- Mn2OSe in I-42d: r2SCAN+rVV10 ΔHf -1.41 eV/atom
- trigonal Si2Te3 in P-31m: r2SCAN+rVV10 cell volume per atom 33.0 Å^3/atom
- CuBP2Se6 in P1: r2SCAN+rVV10 crystal density 4.48 g/cc, cohesion energy 3.45 eV/atom
- cubic Ba2BiAcO6 in Fm-3m: r2SCAN meta-GGA net spin moment 0.00 μ_B/atom
- monoclinic KTcO(PO4) in C2/c: HSE06 hybrid DFT net spin moment 0.00 μ_B/atom
- rhombohedral ScGaF6 in R-3: r2SCAN meta-GGA cell volume per atom 13.4 Å^3/atom
- tetragonal BaO2 in I4/mmm: r2SCAN+rVV10 ΔHf -2.17 eV/atom [expt.: formation enthalpy -634.3 kJ/mol (single crystal, 298 K)]
- monoclinic ZrI2 in C2/m: r2SCAN+D3 cell volume per atom 31.9 Å^3/atom [expt.: ZrI2 (P21/m): volume 31.61 Å³/atom (diffraction)]
- orthorhombic CoVO4 in Pnc2: r2SCAN meta-GGA ΔHf -1.95 eV/atom
- MnNiSn4 in I4/mcm: r2SCAN+rVV10 maximum on-site magnetic moment 3.81 Bohr magnetons, saturation magnetisation μ_0M_s 0.00 T, magnitude of the spin polarisation P at the Fermi energy 0.0 %, energetic preference for ferromagnetism over the lowest-lying alternative ordering -121 meV per magnetic atom
- trigonal CuMnVO6 in P3: r2SCAN meta-GGA crystal density 5.13 g/cc, formation energy ΔEcp relative to the most competing phases 101 meV/atom, cohesion energy 4.92 eV/atom
- monoclinic Mn2ScO4H in P2/c: r2SCAN+rVV10 ΔHf -2.36 eV/atom
- LiFe2AsO6 in Pmn21: r2SCAN+U ΔHf -1.75 eV/atom
- cubic Sc3PbC in Pm-3m: DFT (PBE) crystal density 6.20 g/cc, formation energy ΔEcp relative to the most competing phases -202 meV/atom, cohesion energy 5.32 eV/atom, electronic density of states at the Fermi level N(EF) 0.54 per eV per atom
- orthorhombic Bi2PtO2Br4 in Pnnm: r2SCAN+rVV10 calculated bandgap 1.31 eV
- rhombohedral Rb2NiPdF6 in R-3m: r2SCAN+U cell volume per atom 14.6 Å^3/atom
- ErZnF5 in C2/c: HSE06 hybrid DFT (remark: 4f levels left out) calculated bandgap 7.04 eV
- rhombohedral Ag2TiBr6 in R-3: r2SCAN+rVV10 calculated bandgap 1.08 eV
- rhombohedral Fe2O3 in R3m: r2SCAN+U cell volume per atom 10.7 Å^3/atom [expt.: Fe2O3 (R-3c): volume 10.06 Å³/atom (diffraction)]
- Ca9Mn7Tc16O48 in R3: r2SCAN meta-GGA maximum on-site magnetic moment 4.12 Bohr magnetons, saturation magnetisation μ_0M_s 0.45 T, energetic preference for ferromagnetism over the lowest-lying alternative ordering -199.7 meV per magnetic atom
- monoclinic AuCl3 in P2_1/c: HSE06 hybrid DFT calculated minimum direct band gap 2.54 eV
- CsCl-type ScIr, (111) surface plane: r2SCAN meta-GGA WF 3.79 eV
- SrCaCu4O4 in I-4m2, no spin: r2SCAN meta-GGA modulus of rigidity 30 GPa, Young's modulus of elasticity 81 GPa
- trigonal VPoCl6 in P-31m: r2SCAN+U ΔHf -1.08 eV/atom
- LiBeN in P21/c: DFT (PBE) net spin moment 0.00 μ_B/atom
- orthorhombic RbSb in Cmmm, without spin polarization: r2SCAN+rVV10 ΔHf -0.43 eV/atom [expt.: RbSb (P212121): formation enthalpy -100 kJ/mol (298.15 K, National Bureau of Standards selected value)]
- trigonal Ce2N2Se in P-3m1: r2SCAN meta-GGA crystal density 6.88 g/cc, cohesion energy 5.91 eV/atom
- Na7Li in Pm-3: r2SCAN meta-GGA crystal density 0.97 g/cc, formation energy ΔEcp relative to the most competing phases 35 meV/atom, cohesion energy 1.10 eV/atom, electronic density of states at the Fermi level N(EF) 0.44 per eV per atom
- tetragonal Ca2Ru3CuGe4 in P-4m2: linear response in PBEsol dimensionless e-ph coupling constant 0.39
- orthorhombic FeS3 in Pnnm: DFT (PBE) net spin moment 0.00 μ_B/atom
- orthorhombic CdSb in Pbca: r2SCAN+rVV10 net spin moment 0.00 μ_B/atom
- monoclinic Na3Cu2As2 in Pm: HSE06 hybrid DFT calculated bandgap 0.00 eV